Simulation summary

Formula, Space group, System, Method, Mean atomic volume [Å³ per atom], experiment
BaSrAu2Si2, "P-6m2, No. 187", -, r²SCAN, 25.8, -
ZrGe2Si3N8, "Cc, No. 9", -, r²SCAN, 12.1, -
Mg4Bi2O, I4/mmm, -, MACE-MPA-0 (machine-learned potential), 20.3, -
CaCu2O2, "I4_1/amd, No. 141", -, GGA-PBEsol, 12.8, -
ZrSnSe2Te2, P2/m, -, LDA, 27.7, -
AgCu2SbSe4, "I-42m, No. 121", -, SG4, 23.5, -
YGaSnSi, "P4/mmm, No. 123", -, MACE-MPA-0 (machine-learned potential), 21.3, -
C2N4O4Te3, "C2/c, No. 15", uniaxial [010] strain of -1.2%, rVV10, 17.1, -
La2P, I4/mmm, -1.5% biaxial strain in the (001) plane, SevenNet-0 (machine-learned potential), 27.1, -
A15 V3Pt, Pm-3n, -2% biaxial strain in the (001) plane, MEAM (force field), 13.7, unstrained V3Pt (Pm-3n): volume 13.95 Å³/atom (diffraction)
SnH3Cl, "Cmc2_1, No. 36", under 1 GPa, HSE06+D3, 16.9, -
MnPt4Cd3, "Pmmm, No. 47", -, r²SCAN, 16.5, -
HfMnC, P-62m, -0.8% biaxial strain in the (0001) plane, GGA-PBEsol, 10.8, -
CuCoBr2I2, "P1, No. 1", -, MACE-MPA-0 (machine-learned potential), 35.7, -
Ni2Pd2Si, "Cmmm, No. 65", -, PET-OMat-S (machine-learned potential), 13.7, -
Tl2PdF3Br, "Amm2, No. 38", -, PET-OMAD-S (machine-learned potential), 21.9, -
wurtzstannite copper zinc tin sulfide, -, under 12 GPa, HSE, 17.8, "Cu2ZnSnS4 (I-4) at ambient pressure: volume 20.02 Å³/atom (293 K, diffraction)"
ZrIrCo, "Imma, No. 74", "(010) biaxial strain, ε = -1%", GGA-PBEsol, 14.6, -
Ba2IrO6, "Fm-3m, No. 225", -, HSE, 15.2, -
Tl2NbSCl5, I4mm, -, BLYP, 31.7, -
Mn4FePtNi4, "P4mm, No. 99", -, GGA-PBEsol, 12.1, -
TiCr2NbO8, C222, at 1.5 GPa, MACE-MPA-0 (machine-learned potential), 11.9, -
MnNi6, "R-3m, No. 166", -, r²SCAN, 11.0, -
CrNbN2, "Cm, No. 8", -, r²SCAN, 9.9, -